First-principles data

Q: What does DFT (PBE) give for ordered ZnS0.25Se0.75 in P4/mmm?
A: The cell volume per atom is 18.7 A^3/atom.

Task: estimate the PBE+D3(BJ) result for GePtS2Se2 in P3m1 ((0001) plane strained biaxially by +3%).
Answer: cell volume per atom 20.5 A^3/atom

Q: What does DFT (PBEsol) give for Nb2Ti3N5 in Immm?
A: The cell volume per atom is 9.8 A^3/atom.

Task: estimate the DFT-LDA result for RuFeCoSi in F-43m.
Answer: cell volume per atom 11.4 A^3/atom

Q: What does DFT (PBEsol) give for Pt3Cd in Pm-3m?
A: The cell volume per atom is 15.7 A^3/atom.

Task: estimate the vdW-DF result for ZrPt3Se8 in P2/m ((001) plane strained biaxially by +1.6%) (remark: doubtful: it relaxed to a cell whose proportions differ from the given one's by over 8%).
Answer: cell volume per atom 26.5 A^3/atom

Task: estimate the PET-MAD-S 1.6 (machine-learned potential) result for face-centered cubic Ta.
Answer: cell volume per atom 18.6 A^3/atom
In the lab, Ta (P-421m) shows a volume of 18.44 Å³/atom (295 K, diffraction).

Q: What does PBE+U give for Na2LiFeF6 in P21/c?
A: The cell volume per atom is 11.8 A^3/atom.

Task: estimate the rev-vdW-DF2 result for ordered WS0.5Se1.5 in P3m1 ((0001) plane strained biaxially by -2.4%).
Answer: cell volume per atom 19.2 A^3/atom

Q: What does PBE+D3(BJ) give for ordered SnS0.5Se1.5 in P3m1?
A: The cell volume per atom is 23.6 A^3/atom.

Q: What does DFT (r2SCAN) give for ordered Sc0.5In0.5N in P3m1?
A: The cell volume per atom is 15.0 A^3/atom.

Q: What does DFT (PBE) give for Rb2WCl6 in Fm-3m?
A: The cell volume per atom is 29.5 A^3/atom.
Experiment gives it a volume of 27.42 Å³/atom (293 K, diffraction).

Q: What does DFT (PBEsol) give for SrLaGaO4 in I4mm (+1% biaxial strain in the (110) plane)?
A: The cell volume per atom is 13.3 A^3/atom.

Q: What does DFT (r2SCAN) give for Hf3V2N5 in Immm?
A: The cell volume per atom is 10.8 A^3/atom.

Q: What does SevenNet-0 (machine-learned potential) give for alpha-CdSO4 in Pmn21?
A: The cell volume per atom is 13.1 A^3/atom.
Experiment gives CdSO4 (Pmn21) a volume of 12.12 Å³/atom (diffraction).

Q: What does SevenNet-l3i5 (machine-learned potential) give for ordered MnS0.5Se0.5 in P-6m2 (remark: doubtful: it relaxed to a cell whose proportions differ from the given one's by over 8%)?
A: The cell volume per atom is 18.0 A^3/atom.

Q: What does DFT (PBEsol) give for 4H-SiC in P63mc?
A: The cell volume per atom is 10.3 A^3/atom.
As measured, SiC (24-layer polytype, R3m) has a volume of 10.37 Å³/atom (diffraction).

Task: estimate the DFT (PBEsol) result for NaCsSe in P4/nmm.
Answer: cell volume per atom 36.7 A^3/atom
In experiments on it, the volume is 33.56 Å³/atom (diffraction).

Task: estimate the PBE+D3(BJ) result for ReWS4 in Pm (+1.5% [100] uniaxial strain).
Answer: cell volume per atom 17.3 A^3/atom

Q: What does DFT (PBE) give for Sr2ZrSnO6 in P4/mmm?
A: The cell volume per atom is 14.2 A^3/atom.

Task: estimate the rev-vdW-DF2 result for HfZrTa2Se8 in P2/m (+3% biaxial strain in the (001) plane).
Answer: cell volume per atom 24.3 A^3/atom

Q: What does DFT (PBEsol) give for ordered PtGe0.25Si0.75 in Pm?
A: The cell volume per atom is 15.2 A^3/atom.

Q: What does DFT (PBEsol) give for CaPbTi2O6 in P4/mmm (P = 4 GPa)?
A: The cell volume per atom is 11.5 A^3/atom.

Q: What does DFT (PBE) give for Pd6SiGe2 in P3 ((0001) plane strained biaxially by +2.4%)?
A: The cell volume per atom is 15.2 A^3/atom.